{"formula": "Cs2CaCd2S4 (0 1 0)", "sg": "C2/m", "case": "6.3 Å thick", "xc": "HSE06", "remark": "doubtful: the cell's symmetry or starting geometry may have kept it from a lower structure", "computed smallest direct gap [eV]": 1.914}
{"formula": "BeZn3SeTe3", "sg": "Cm", "case": "(010) surface, 10.3 Å film", "xc": "GGA-PBEsol", "computed smallest direct gap [eV]": 1.894}
{"formula": "MgCuP (11-20)", "sg": "P6_3mc", "case": "3.9 Å thick", "xc": "HSE06", "computed smallest direct gap [eV]": 0.864}
{"formula": "In3Al2P3Sb2 (0 1 0)", "sg": "Cm", "case": "6.3 Å thick", "xc": "HSE06", "computed smallest direct gap [eV]": 1.184}
{"formula": "ScHfTaO6", "sg": "P42nm", "xc": "r²SCAN", "computed smallest direct gap [eV]": 4.029}
{"formula": "HgZn2Se3 (0 1 0)", "sg": "Cc", "case": "12.3 Å thick", "xc": "HSE06", "computed smallest direct gap [eV]": 1.935}
{"formula": "WMo2Se4Te2", "sg": "Cm", "case": "isolated sheet, 1 layer thick", "xc": "HSE06+D3(BJ)", "computed smallest direct gap [eV]": 1.786}
{"formula": "gallium orthotantalate (1 1 0)", "sg": "I4_1md", "case": "11.6 Å thick", "xc": "HSE06", "computed smallest direct gap [eV]": 4.441}
{"formula": "tristrontium dibismuthide (11-20)", "sg": "P-3m1", "case": "5.6 Å thick", "xc": "HSE06", "computed smallest direct gap [eV]": 0.802}
{"formula": "KAgF6", "sg": "R-3m", "case": "(11-20) surface, 11.5 Å film", "xc": "LDA", "computed smallest direct gap [eV]": 0.905}
{"formula": "2×2×2 charge-density-wave titanium(IV) selenide", "case": "isolated sheet, 2L", "xc": "HSE06+D3(BJ)", "remark": "doubtful", "computed smallest direct gap [eV]": 0.289, "experiment": "TiSe2 (P-3c1): band gap = 0.11 eV (film, 2 layers, 10 K, ARPES)"}
{"formula": "W2MoS6", "sg": "Cm", "case": "sheet, 2 layers", "xc": "HSE06@PBE", "computed smallest direct gap [eV]": 1.785}
{"formula": "CsScCdBr6 (11-20)", "sg": "P312", "case": "14.0 Å thick", "xc": "HSE06", "computed smallest direct gap [eV]": 4.142}
{"formula": "GeSc2Te4", "sg": "I-4m2", "xc": "rSCAN", "computed smallest direct gap [eV]": 0.488}
{"formula": "LaAg3Sb2", "sg": "P-3m1", "xc": "HSE06", "computed smallest direct gap [eV]": 0.776}
{"formula": "SnGe2 (0 0 1)", "sg": "I4_1/amd", "case": "9.0-Å-thick slab passivated with hydrogen", "xc": "N12", "computed smallest direct gap [eV]": 0.676}
{"formula": "HgZn2S3", "sg": "P3m1", "xc": "HISS", "computed smallest direct gap [eV]": 2.161}
{"formula": "germanium(II) iodide", "sg": "P-3m1", "case": "isolated sheet, 1 layer thick", "xc": "rev-vdW-DF2", "computed smallest direct gap [eV]": 2.541}
{"formula": "WMo2S4Te2", "sg": "Cm", "case": "sheet, 1 layer", "xc": "HISS+SOC", "computed smallest direct gap [eV]": 1.838, "hole mass (harmonic mean over directions) [m_e]": 0.406}
{"formula": "Cu2GeSTe2 (1 0 0)", "sg": "Imm2", "case": "4.2 Å thick", "xc": "r²SCAN", "computed smallest direct gap [eV]": 0.950}
{"formula": "K5AuI4", "sg": "I4/mmm", "case": "(100) surface, 9.8 Å film", "xc": "r²SCAN", "computed smallest direct gap [eV]": 3.253}
{"formula": "Sr2PtNiO6 (11-20)", "sg": "R-3", "case": "8.3 Å thick", "xc": "HSEsol", "remark": "doubtful", "computed smallest direct gap [eV]": 0.436}
{"formula": "HgGeSe (1 0 0)", "sg": "P2_1/m", "case": "3.9 Å thick", "xc": "HSE06", "computed smallest direct gap [eV]": 1.717}
{"formula": "HfZrSn2S8 (1 0 0)", "sg": "I-4m2", "case": "12.5 Å thick", "xc": "HSE06", "computed smallest direct gap [eV]": 1.456}